Computed values

Ba2BiTaO6 (R-3), Ta-site Ga, site fraction 1/4 | DFT-HSE06 | calculated largest gap near EF: 1.452 eV | calculated gap between the highest occupied and lowest unoccupied levels: 0.673 eV; vs experimental value: Ba2BiTaO6 (R-3): band gap = 3.2 eV (film, 40 nm, optical absorption)
ScTi5Co6 (Immm), (001) facet, 12.6 Å thick film | DFT-PBEsol | magnetic moment: 0.0 Bohr magnetons per atom
Mg2YAu2 (I4/mmm), Cu substituting for Au, 1 in 10 | r²SCAN+SOC | N(E) within ~0.4 eV of EF: 0.507 states/eV per atom
LiSnAs (R-3m) | DFT-r2SCAN | E_f: -0.4 eV atom⁻¹
TiTa2VSi8 (C2), neutral interstitial H atom, supercell size: 36 atoms, reference: pure elements | r²SCAN+rVV10 (remark: doubtful: it includes the strain energy of another functional's geometry) | E_f: 1.4 eV
Ca2BiSb (R3m) | DFT-PBEsol | Debye characteristic temperature from elastic data: 175.0 K
MgAg2Cu (I-4m2) | DFT-HSE06 (remark: doubtful: it includes the strain energy of another functional's geometry) | E_f: -0.1 eV atom⁻¹
La2Pt4Al3Si (P-4m2), Pd substituting for Pt (site 1 of 3), 1 in 16 | r²SCAN+rVV10 | substitutional energy: 0.5 eV
CdO (P63/m), (0001) facet, 3.7 Å thick film | DFT-HSE06 | average nearest-neighbour interatomic distance: 2.042 Å | film thickness t from the outermost nuclear positions: 1.948 Å | min. internuclear distance: 2.042 Å
FePtPdNi (R3m), (11-20) facet, 8.0 Å thick film | DFT-PBEsol | magnetic moment: 1.1 Bohr magnetons per atom
Co2AgAl2 (R3m) | DFT-PBEsol | N(E) within ~0.4 eV of EF: 0.855 states/eV per atom | spin polarisation in the vicinity of the Fermi level: -37.80 % | largest atomic spin magnetic moment: 1.097 μ_B
TaCoAl5 (P4/mmm), neutral Ta antisite on the Al site (12-fold site), calculated in a cell of 28 atoms | WC | N(E) within ~0.4 eV of EF: 0.459 states/eV per atom
KCaBr3 (R-3), (11-20) facet, 7.6 Å thick film | HSE12 (remark: doubtful: it includes the strain energy of another functional's geometry) | surface formation energy: 0.2 J/m^2
LaFeCN (P4/nmm) | rMS-RPBEl | N(E) within ~0.4 eV of EF: 0.400 states/eV per atom
ordered ZnS0.375Se0.25Te0.375 (Pm) | DD-r²SCANH | calculated largest gap near EF: 2.290 eV | calculated gap between the highest occupied and lowest unoccupied levels: 2.290 eV
ordered Mg0.2Zn0.8O (Immm), (010) facet, 8.5 Å thick film | r²SCAN+D3(BJ) | surface formation energy: 1.2 J/m^2
CaMgLa4Se2S4 (Pm) | DFT-PBEsol | E_f: -2.0 eV atom⁻¹
RbSnBi (P63mc), Ba substituting for Rb, 1 in 8 | DFT-HSE06 | calculated largest gap near EF: 0.200 eV | calculated gap between the highest occupied and lowest unoccupied levels: 0.000 eV
ordered BiOBr0.5I0.5 (P4mm), two-dimensional (2D) nanosheet, 1-layer | DFT (LDA) (remark: doubtful) | EA: 5.2 eV
ZrCoBC (P4/nmm) | DFT-HSE06 | N(E) within ~0.2 eV of EF: 0.169 states/eV per atom
Sr5Ag2In (Fmmm), neutral Sr vacancy (4-fold site), supercell size: 32 atoms, reference: pure elements | DFT-r2SCAN | E_f: 0.8 eV
Zr4Mn (I4/m), (110) facet, 11.0 Å thick film | DFT-HSE06 | calculated bandgap energy: 0.0 eV
Ga7As2Sb5 (I-4m2), Sn substituting for Sb (site 3 of 3), 1 in 10 | DFT-PBEsol | substitutional energy: 0.6 eV
Cs2NpBr6 (Fm-3m), (111) surface, 19.0 Å film | DFT-r2SCAN (remark: doubtful) | calculated bandgap energy: 0.0 eV
Ga4N3P (R3m), (11-20) facet, 5.0 Å thick film | DFT-r2SCAN | calculated bandgap energy: 1.1 eV
HfZr2PtTe8 (P3m1), neutral Zr vacancy (site 1 of 2), calculated in a cell of 36 atoms | r²SCAN+D3(BJ)+SOC | N(E) within ~0.4 eV of EF: 0.375 states/eV per atom
Mn2Fe3Ni3 (P4mm), Ni-site Co (next to 4 Fe, 4 Mn and 4 Ni), site fraction 1/12 | DFT-PBEsol (remark: doubtful) | substitutional energy: 0.2 eV
Nb2VCr (C2) | vdW-DF2 | atomic volume: 16 Å³/atom
ZrNbMo2Cr4C4 (I4mm) | HISS | calculated bandgap energy: 0.0 eV
CaAu2 (Imma), neutral Au interstitial, 24-atom cell | DFT-r2SCAN | N(E) within ~0.4 eV of EF: 0.306 states/eV per atom
Sr2HfTe4 (Pbam) | DFT (LDA) | electron band mass: 0.39 mₑ
Hf3ZrS8, Se substituting for S (next to 2 Hf and 1 Zr) in a sheet, 1 in 24 | DFT-r2SCAN | calculated largest gap near EF: 1.555 eV | calculated gap between the highest occupied and lowest unoccupied levels: 1.555 eV